First-principles data

Compound & Symmetry & System & expt. & Functional & Remark & Calculated electronic band gap [eV] \\
\hline
orthorhombic CoNiAgCu & Pmm2, #25 & - & - & PBEsol & - & 0.0 \\
cubic V3In & Pm-3n, #223 & using the Ta3In cell parameters & unstrained V3In (phase not stated): band gap 0 eV (a metal, no gap) & HSE06 & - & 0.0 \\
tetragonal ordered Sr2Ir2Al0.5Ga0.5Si & I4mm, #107 & - & - & r²SCAN-L & - & 0.0 \\
orthorhombic Ga3PAsBi & Imm2, #44 & - & - & HSEsol & - & 0.2 \\
orthorhombic ordered BaHf0.75Ti0.25O3 & Amm2, #38 & - & - & M06-2X & - & 7.9 \\
1T-HfSe2 & P-3m1 & at 2 GPa & HfSe2 (CdI2-type layered hexagonal, P-3m1) at ambient pressure: band gap 1.22 eV (single crystal, 300 K, optical absorption) & HSE06+D3(BJ) & - & 0.5 \\
Ta2Pd3Ag & P4mm & - & - & HSE06 & - & 0.0 \\
rhombohedral Ba2BiI & R-3m, #166 & - & - & HSE06 & - & 1.5 \\
orthorhombic Y2Cu2Sn & Cmmm, #65 & - & - & HISS & - & 0.0 \\
RbGaTe2 & I4/mcm & - & - & r²SCANh & - & 1.7 \\
LiBF4 & Cmcm & - & - & HSE06 & - & 10.8 \\
tetragonal Ni2B & I4/mcm, #140 & biaxial ε∥ = +1%, (001) plane & unstrained Ni2B (I4/mcm): band gap 0 eV (metallic, no gap) & PBEsol & - & 0.0 \\
monoclinic GeSH2 & Cm, #8 & - & - & r²SCAN+rVV10 & doubtful: it relaxed to a cell whose proportions differ from the given one's by over 8% & 2.6 \\
cubic MgCaAuAg & F-43m, #216 & - & - & HISS & - & 0.0 \\
InSnS3 & P-31m & - & - & HSE06+D3(BJ) & - & 1.0 \\
Fr2Tl2I3Br & Pm & - & - & HSE06 & - & 3.7 \\
orthorhombic ordered Ga0.6Al0.4P0.6Sb0.4 & Imm2, #44 & - & - & PBE0 & - & 1.8 \\
triclinic ScSbS2 & P1, #1 & using the ScBiS2 cell parameters & - & PBEsol & - & 0.7 \\
orthorhombic VPd2 & Cmcm, #63 & using the VCu2 cell parameters & - & HSE06 & - & 0.0 \\
NbRu2 & I4/mmm & on the lattice of MoRu2 & - & TASK & - & 0.0 \\
trigonal Pd2AuSbSn & P3m1, #156 & - & - & optB88-vdW & - & 0.0 \\
MgCdSnS3 & P3m1 & - & - & r²SCAN-L & - & 0.9 \\
monoclinic KMgCuSe2 & P2/c, #13 & under an applied pressure of 2 GPa & - & DSH & - & 4.2 \\
cubic V6AlZn & Pm-3, #200 & - & - & r2SCAN & - & 0.0 \\
tetragonal Ta2RhRu & P4/mmm, #123 & using the Ta2RhCo cell parameters & - & HSE06 & - & 0.0 \\
rhombohedral ordered In0.2Al0.8P0.6Sb0.4 & R3m, #160 & - & - & HSE06 & - & 1.2 \\
orthorhombic PdSb2 & Pnnm, #58 & +2.4% uniaxial deformation along [010] & unstrained PdSb2 (Pa-3): band gap 0 eV (a metal, no gap) & vdW-DF3-opt2 & - & 0.0 \\
BaSr3AsSe2I & Pm & - & - & WC & - & 0.5 \\
cubic Ba2PSbO6 & Fm-3m, #225 & - & - & r2SCAN & - & 2.2 \\
MgZn2S2Se & I-4m2 & +0.75% shear strain between [110] and [001] & - & HSE06 & - & 3.2 \\
tetragonal KTlCd2F4Cl2 & I4mm, #107 & under an applied pressure of 1 GPa & - & r2SCAN & - & 2.8 \\
orthorhombic InAlBAs3 & Pmn2_1, #31 & - & - & HSE03 & - & 0.9 \\